Simulation summary

crystal, space group, system, theory, remark, result, experimental value
Rb₂SrCaAsP, Pm, +1.5% [100] uniaxial strain, DFT-HSE06, -, largest As–ligand distance in the first coordination shell 3.472 Å; mean transverse normal strain -0.454 %, -
LaLuAl₂O₆, P4/mmm, -, DFT-HSE06, -, calculated energy band gap 4.7 eV, -
scheelite-type ZrGeO₄, -, "under biaxial strain of -1.5% in the (001) plane, other dimensions fixed", GLLB-SC, -, m_e* 0.91 m_0, -
Na₂AuGaF₆, C2/m, "under biaxial strain of +1% in the (100) plane, other dimensions fixed", HSE06+BSE, -, ground-state direct-exciton binding energy 3.184 eV, -
Ag2ZnGeSe3Te, Amm2, -, DFT-r2SCAN, -, formation energy from the elements -0.3 eV atom⁻¹, -
MgY₂Te₄, R3̄m, -, PET-MAD-S 1.6+D3(BJ) (machine-learned potential), -, volume per atom 32 Å3/atom, -
Ti2NbNi3Cu3Al3, Imm2, at 5 GPa, r2SCAN+rVV10, -, electronic DOS in a window of about ±0.4 eV centered on the Fermi energy 0.340 states/eV per atom, -
Hf₂VPt, P4/mmm, -, BEEF-vdW, -, electronic DOS in a window of about ±0.2 eV centered on the Fermi energy 1.075 states/eV per atom; mean Fermi velocity ⟨v_F⟩ 3.426 10⁵ m/s; ν (Hill average) 0.339; polycrystalline longitudinal elastic wave velocity v_l 4.089 km/s; transverse sound velocity v_t of the polycrystalline aggregate 2.019 km/s; Debye temperature from elastic constants 257.5 K, -
Ti₄V₂Ge₅, Ibam, -, PET-OMat-S (machine-learned potential), -, min. optical phonon freq. at Γ (imag. as negative) 103.0 cm⁻¹, -
C4H4N8O2, P21/c, -2.4% uniaxial strain along [001], r2SCAN+D3(BJ), -, hole eff. mass (directional harmonic avg.) 2.847 m_0; strain energy 0.051 meV per atom; uniaxial normal stress (compression negative) -0.071 GPa, -
cubic Laves phase PuPt₂, -, -, MACE-MPA-0 (machine-learned potential), -, min. optical phonon freq. at Γ (imag. as negative) 49.79 cm⁻¹, -
AuTaCl₆, R3̄, -, DFT-PBEsol, -, formation energy from the elements -1.0 eV atom⁻¹, -
Kr, P6₃/mmc, -, r2SCAN+D3(BJ), -, B_0 3 GPa, "Kr (fcc, Fm-3m): bulk modulus = 3.61 GPa (low temperature)"
MnCo₃, R3̄m, -, DFT-PBEsol, doubtful, formation energy from the elements 0.0 eV atom⁻¹, -
WSe₂, P6̄m2, -, HSE06+D3, -, calculated energy band gap 1.6 eV, "WSe2 (2H, P63/mmc): band gap = 1.2 eV"
Mo3GaC2, P63/mmc, -, DFT-HSE06, -, elastic stiffness coefficient c33 375.6 GPa; elastic stiffness coefficient c44 126.2 GPa; ν (Hill average) 0.280; polycrystalline longitudinal elastic wave velocity v_l 6.901 km/s; transverse sound velocity v_t of the polycrystalline aggregate 3.814 km/s; Debye temperature from elastic constants 549.9 K, -
TiCo₃, Fm3̄m, -, DFT (LDA), -, calculated energy band gap 0.0 eV, -
Nb₂Ge₃, C2/m, -, PET-OMat-S (machine-learned potential), -, min. optical phonon freq. at Γ (imag. as negative) 88.61 cm⁻¹, -
TiIrO₃, R3c, -, PET-OMat-S (machine-learned potential), -, min. optical phonon freq. at Γ (imag. as negative) 115.1 cm⁻¹, -
C₁₈H₁₀O₂, P2₁/c, -, HSE06+D3(BJ), -, volume per atom 10 Å3/atom, -
CdSe, Fm-3m, -1.5% uniaxial strain along [001], DFT-r2SCAN, -, ρ 6.942 g/cm3; avg. NN distance r_NN 2.803 Å; distance from cadmium to the closest atom in its first coordination shell 2.803 Å; largest Cd–ligand distance in the first coordination shell 2.858 Å; mean transverse normal strain 0.428 %, unstrained CdSe (P63mc): density = 5.74 g/cm³ (300 K)
B₄BiAsSb₂, Amm2, -, DFT-PBEsol, -, median of the optical transition energies 4.517 eV, -
Ti₄CoAl₃, Cm, -, DFT-PBEsol, -, formation energy from the elements -0.3 eV atom⁻¹, -
C₁₆H₈N₂, P1̄, -, HSE06+D3, -, calculated minimum vertical band gap 2.258 eV; hole eff. mass (directional harmonic avg.) 3.241 m_0, -
PdN2F14, I4/m, -, PET-OMAD-S+D3(BJ) (machine-learned potential), -, volume per atom 13 Å3/atom, -
LiCa2AgCl6, R3, at 1.5 GPa, DFT-HSE06, -, calculated energy band gap 5.4 eV, -
Sr₂NiPdS₄, C2/m, constrained to the Sr₂NiPdSe₄ lattice, DFT-HSE06, -, calculated energy band gap 1.9 eV, -
alpha-NaSbS₂, -, starting from the P1̄ structure, r2SCAN+D3(BJ), -, calculated energy band gap 1.1 eV, "optical gap = 1.73 eV (at room temperature, by diffuse reflectance, on a powder)"
VTiSi₄, F222, "biaxial ε_∥ = +1.5%, (001) plane", DFT-r2SCAN, -, largest V–ligand distance in the first coordination shell 2.774 Å; ε_⊥ (normal to the (001) plane) -0.483 %, -
Pb₂RuTaO₆, P4/mmm, "biaxial ε_∥ = -2%, (110) plane", OFR2, -, electronic DOS in a window of about ±0.2 eV centered on the Fermi energy 0.267 states/eV per atom; spin polarization ratio near the Fermi energy -62.48 %; highest spin magnetic moment among all atomic sites 0.744 μ_B, -
Mn₈Ge, I4/mmm, -, DFT (LDA), -, calculated energy band gap 0.0 eV, -
Y₃AgPd₂Si₂Ge, Amm2, +3% [100] uniaxial strain, DFT-r2SCAN, -, electronic DOS in a window of about ±0.2 eV centered on the Fermi energy 0.536 states/eV per atom; strain energy 4.969 meV per atom; uniaxial normal stress (compression negative) 2.774 GPa, -